DFT results

Compound  Space group  Case  experiment  Method  Remark  Result
SnPbSSe  -  sheet  -  HSEsol  -  computed direct band gap 1.205 eV
beta-cristobalite SiO2  I-42d  biaxially strained by +0.5% in the (001) plane  unstrained SiO2 (P3221): volume 12.57 Å³/atom (diffraction)  PW91  -  mean atomic volume 15.7 Å³ per atom
MgCu2N2  P-3m1  -  -  PBE+D3  doubtful: it includes the strain energy of another functional's geometry  heat of formation 0.22 eV/atom
Al2PAs  R3m  -  -  PET-OMAD-S (machine-learned potential)  -  heat of formation -0.49 eV/atom
FeB-type TiSi  Pnma  -0.75% uniaxial strain along [001]  -  AM05  -  mean atomic volume 14.5 Å³ per atom
trigonal K3NaCr2O8  -  under uniaxial strain of +1% in the [0001] direction  -  r2SCAN  -  strain energy E_s 0.272 meV atom⁻¹; tension-positive uniaxial stress 0.750 GPa
L12 Pt3Sn  Pm-3m  -  -  PBEsol  without LO-TO splitting  highest-frequency Γ mode without LO–TO splitting 176 cm-1
ZnO  -  sheet  -  PBEsol  -  frequency of the lowest Γ-point optical mode (negative values denote imaginary frequencies) 109.6 cm-1
WMoSe4  -  free-standing 2D crystal, uniaxial strain of +0.75% in the sheet plane, transverse to the shortest primitive vector  -  GFN1-xTB (tight binding)  -  frequency of the lowest Γ-point optical mode (negative values denote imaginary frequencies) 88.08 cm-1
CoI2  P-3m1  2 GPa  -  LDA (VWN)  -  N(E) within ~0.2 eV of E_F 0.782 states/eV per atom; Fermi-surface average of v_F 2.731 10⁵ m/s; spin polarisation in the vicinity of the Fermi level 83.98 %; maximum local spin moment 0.863 μB
SnGeSi2O8  Immm  +1% uniaxial strain along [100]  -  PBE0@PBE  -  computed VBM–CBM gap 5.18 eV
Ga5AsSb4  R3m  -  -  r2SCAN  doubtful  N(E) within ~0.2 eV of E_F 0.020 states/eV per atom
HfTiO4  P-4m2  -  -  MACE-MPA-0+D3(BJ) (machine-learned potential)  -  mean atomic volume 10.4 Å³ per atom
Ni4MgSi  P-6m2  -  -  PBE  -  heat of formation -0.24 eV/atom
InGaSe2  R3m  -  -  r2SCAN+D3(BJ)  -  frequency of the lowest Γ-point optical mode (negative values denote imaginary frequencies) 55.17 cm-1
rocksalt ScN  -  biaxially strained by -2% in the (001) plane  -  PET-OMat-S (machine-learned potential)  -  strain energy E_s 13.16 meV atom⁻¹; average in-plane stress (tensile positive) -9.581 GPa